Calculated properties

We ran DFT (r2SCAN) on LiLuO₂ in #141 and found that its volume per atom is 11.8 Å³/atom.
We ran DFT (r2SCAN) on ordered Ga₀.₂₅Al₀.₇₅N in #121 and found that its volume per atom is 10.7 Å³/atom.
We ran r2SCAN+rVV10 on AgRb₂TaTe₄ in #70 and found that its volume per atom is 37.5 Å³/atom.
We ran DFT (r2SCAN) on BLiMn₂O₄ in #7 and found that its volume per atom is 9.8 Å³/atom.
When Pt₂Si₂Yb in #129 is calculated with DFT (r2SCAN), the volume per atom is 17.1 Å³/atom.
We ran DFT (r2SCAN) on AlMoO₆Ti in #65 and found that its volume per atom is 10.1 Å³/atom.
When GeSi3C4 in Pmn21 is calculated with DFT (PBE), the volume per atom is 10.9 Å³/atom.
When Mo₃PbSe₄Tl₂ in #11 is calculated with DFT (r2SCAN), the volume per atom is 26.6 Å³/atom.
When Al₂Be₁₀C₅N₂ in #166 (without spin polarization) is calculated with DFT (r2SCAN), the volume per atom is 7.5 Å³/atom.
We ran HSE06+D3 on t-barium tetrafluorostannate and found that its volume per atom is 16.8 Å³/atom.
When Br₄ClOPS in #11 is calculated with r2SCAN+D4, the volume per atom is 31.0 Å³/atom.
We ran DFT (PBE) on Au₂GaMg in #225 and found that its volume per atom is 17.7 Å³/atom. When Au2GaMg (P63/mmc) is measured, the volume is 17.91 Å³/atom (297 K, diffraction).